{"compound": "NbP", "space_group": "Fm-3m", "method": "r2SCAN+rVV10", "mean atomic volume [Å^3/atom]": 16}
{"compound": "hexagonal CoTe", "space_group": "P6_3/mmc, no. 194", "method": "GGA-PBE", "mean atomic volume [Å^3/atom]": 18}
{"compound": "rhombohedral GaAl6As5Sb2", "space_group": "R3m, no. 160", "system": "under biaxial strain of -1.6% in the (0001) plane", "method": "GGA-PBEsol", "mean atomic volume [Å^3/atom]": 24}
{"compound": "rhombohedral Si5CGe4", "space_group": "R3m, no. 160", "system": "+2% [1-100] uniaxial strain", "method": "GGA-PBEsol", "mean atomic volume [Å^3/atom]": 19}
{"compound": "LiAgCO3", "space_group": "P21", "system": "P21 order with 67% unlike pairs", "method": "PBEsol+D3", "mean atomic volume [Å^3/atom]": 11}
{"compound": "Si", "method": "MACE-MPA-0 (machine-learned potential)", "mean atomic volume [Å^3/atom]": 20, "experimental value": "volume = 20.02 Å³/atom (298 K, diffraction)"}
{"compound": "ScNbPb2F6", "space_group": "Amm2", "method": "rVV10", "mean atomic volume [Å^3/atom]": 17}
{"compound": "orthorhombic CrSBr", "space_group": "Pmmn, no. 59", "method": "rev-vdW-DF2", "mean atomic volume [Å^3/atom]": 22}
{"compound": "CuAu-ordered InGaSb2", "space_group": "P-4m2", "method": "DFT-LDA", "mean atomic volume [Å^3/atom]": 31}
{"compound": "Mo2SSe3", "space_group": "P-3m1", "method": "GFN1-xTB (tight binding)", "remark": "doubtful: it relaxed to a cell whose proportions differ from the given one's by over 8%", "mean atomic volume [Å^3/atom]": 20}
{"compound": "hexagonal CaPb2", "space_group": "P6_3/mmc, no. 194", "system": "under biaxial strain of -3% in the (0001) plane", "method": "r2SCAN+SOC", "mean atomic volume [Å^3/atom]": 33}
{"compound": "monoclinic MgZrO3", "space_group": "Cm, no. 8", "system": "under biaxial strain of -2.4% in the (001) plane", "method": "CHGNet 0.3.0 (machine-learned potential)", "mean atomic volume [Å^3/atom]": 12}